We ran PET-MAD-S 1.6 (machine-learned potential) on tetragonal RhNiAs in P4/nmm and found that its volume is 13.1 Å^3/atom. In the lab, it shows a volume of 12.93 Å³/atom (diffraction).
When antifluorite sodium sulphide in Fm-3m is calculated with LAK (remark: doubtful: it includes the strain energy of another functional's geometry), the ΔH<sub>f</sub> is -1.34 eV/atom. In the lab, it shows a formation enthalpy of -372 kJ/mol, or -1.29 eV/atom (cubic, 298 K).
When the neutral As<sub>i</sub> defect in triclinic ordered In<sub>0.4</sub>Ga<sub>0.6</sub>As in P1 (30-atom simulation cell) is calculated with GGA-PBE (remark: doubtful: the moment doesn't fit the electron count, so bands are partly filled on this k-mesh), the net μ<sub>spin</sub> per cell is 0.778 μ_B and the highest spin moment of any atom is 0.345 μ_B.
When the neutral V<sub>S</sub> defect (2-fold site) in tetragonal sodium tetrasulfide (NaS<sub>2</sub>) in I-42d (24-atom simulation cell) is calculated with PBEsol+D3(BJ), the calculated widest band gap in the vicinity of the Fermi level is 1.338 eV and the calculated energy of the lowest unoccupied state relative to the highest occupied state is 1.338 eV.
We ran r2SCAN+D3(BJ) on the As<sub>S</sub> defect (site 4 of 4) in trigonal TaWS<sub>4</sub> in P-3m1 (with 4.17% arsenic) and found that its electronic density of states near the Fermi level (within about 0.4 eV) is 0.326 states/eV per atom.
We ran MACE-MPA-0 (machine-learned potential) on the (100) surface of VNbSe4 in Cmmm (4.3 Å film) and found that its surface energy γ is 0.55 J/m2.
We ran r2SCAN+D3(BJ) on the (10-11) surface of BaGe3 in P63/mmc (11.5 Å film) (remark: doubtful: it includes the strain energy of another functional's geometry) and found that its surface energy γ is 0.56 J/m2.
When the (010) face of orthorhombic VW in Cmmm (6.6 Å thin film) is calculated with DFT-LDA (remark: doubtful: it includes the strain energy of another functional's geometry), the surface energy γ is 3.37 J/m2.
We ran MACE-MPA-0 (machine-learned potential) on the (001) face of rocksalt lithium iodide (14.8 Å thin film) and found that its surface energy γ is 0.09 J/m2.
When the (110) face of cubic indium (In) in Im-3m (7.9 Å thin film) is calculated with GGA-PBE, the work function is 3.94 eV. In experiments on In (I4/mmm), the work function is 4.1 eV (approximate).
We ran GGA-PBE on the neutral Li<sub>i</sub> defect in hexagonal tungsten disulfide (WS<sub>2</sub>) in P6<sub>3</sub>/mmc (24-atom simulation cell) and found that its calculated widest band gap in the vicinity of the Fermi level is 0.848 eV and its calculated energy of the lowest unoccupied state relative to the highest occupied state is 0.000 eV. As measured, undoped WS2 (layer-type, P63/mmc) has a band gap of 1.35 eV.
We ran HSE on a freestanding sheet of rhombohedral lead(II) bromide (PbBr<sub>2</sub>) in R-3m (1 monolayer) and found that its calculated minimum direct band gap is 4.080 eV. Experiment gives bulk PbBr2 (Pnma) an optical gap of 3.93 eV (8 K, two-photon excitation spectroscopy).
We ran PET-OMAD-S (machine-learned potential) on monoclinic GaBAl<sub>2</sub>N<sub>2</sub>P<sub>2</sub> in Pm and found that its bulk modulus is 138 GPa.
When the (100) face of tetragonal lanthanum copper oxyselenide (LaCuOSe) in P4/nmm (6.1 Å thin film) is calculated with PBE+D3, the ionization potential is 3.28 eV.
When the As<sub>Sn</sub> defect in cubic ordered Sn<sub>0.5</sub>Si<sub>0.5</sub> in F-43m (sublattice concentration 1/16) is calculated with PBE+D3 (remark: doubtful: it includes the strain energy of another functional's geometry), the substitution energy E<sub>sub</sub> is 0.49 eV.
When the (11-20) face of trigonal HfMoCN in P3m1 (4.5 Å thin film) is calculated with r²SCAN, the work function is 3.80 eV.
We ran rev-vdW-DF2 on the (100) face of monoclinic TlBiSSe in C2/m (7.5 Å thin film) and found that its CBM depth below vacuum is 3.62 eV.
When orthorhombic indium monosulfide is calculated with r2SCAN+D3(BJ)-ATM, the volume is 24.0 Å^3/atom. As measured, it has a volume of 23.29 Å³/atom (diffraction).
We ran MACE-MPA-0 (machine-learned potential) on rhombohedral NaLiZrMoO<sub>6</sub> in R3 and found that its bulk modulus is 95 GPa.
We ran PBE+U on cubic Ba<sub>2</sub>MnMoO<sub>6</sub> in Fm-3m (remark: doubtful: the moment doesn't fit the electron count, so bands are partly filled on this k-mesh) and found that its calculated energy of the lowest unoccupied state relative to the highest occupied state is 0.000 eV.
When the (10-10) face of trigonal RuCu<sub>2</sub>Al<sub>6</sub> in P-3m1 (14.1 Å thin film) is calculated with r²SCAN, the work function is 4.52 eV.
When rhombohedral GaInO<sub>3</sub> in R32 is calculated with GGA-PBE (remark: doubtful: it includes the strain energy of another functional's geometry), the ΔH<sub>f</sub> is -1.58 eV/atom.
When the neutral V<sub>Au</sub> defect in hcp gold in P6<sub>3</sub>/mmc (36-atom host supercell, chemical potentials taken from the elemental phases) is calculated with GGA-PBEsol (remark: doubtful: it includes the strain energy of another functional's geometry), the E<sub>f</sub> is 1.41 eV. Experiment gives Au (fcc, Fm-3m) a vacancy formation energy of 0.95 eV.
We ran GFN1-xTB (tight binding) on the P<sub>Ge</sub> defect in diamond-cubic germanium (sublattice concentration 1/32) and found that its electronic density of states near the Fermi level (within about 0.4 eV) is 0.205 states/eV per atom.
We ran PET-OMAD-S+D3(BJ) (machine-learned potential) on the (11-20) face of CuPt-ordered Ga<sub>0.5</sub>Al<sub>0.5</sub>As (6.0 Å thin film) and found that its surface energy γ is 1.01 J/m2.
We ran r2SCAN+D3(BJ)-ATM on a sheet of NbW2S3Se3 in Cm (2 layers) (remark: doubtful) and found that its work function is 5.68 eV.
When triclinic GeC<sub>3</sub>Si<sub>16</sub> in P1 is calculated with SevenNet-l3i5 (machine-learned potential), the longitudinal acoustic velocity (polycrystalline average) is 7.661 km s⁻¹, the speed of sound (shear waves, polycrystal) is 4.038 km s⁻¹ and the Θ<sub>D</sub> (elastic) is 521.4 K.
We ran GGA-PBE on the (001) face of B1 lanthanum monosulfide (14.5 Å thin film) and found that its electronic density of states near the Fermi level (within about 0.2 eV) is 0.452 states/eV per atom.
We ran DFT-LDA on the (111) surface of Li3As in Pm-3m (11.4 Å film) and found that its work function is 4.02 eV.
When the (010) face of orthorhombic RuCuBC in Amm2 (3.5 Å thin film) is calculated with r²SCAN, the electronic density of states near the Fermi level (within about 0.2 eV) is 0.724 states/eV per atom.
We ran revPBE on the (11-20) surface of CuInO2 in P3m1 (8.6 Å film) and found that its work function is 4.54 eV.
When a neutral Ga vacancy (site 2 of 2) in InGaAlN3 in P3m1 (36-atom cell, from the pure elements) is calculated with SevenNet-l3i5 (machine-learned potential), the E<sub>f</sub> is 7.20 eV.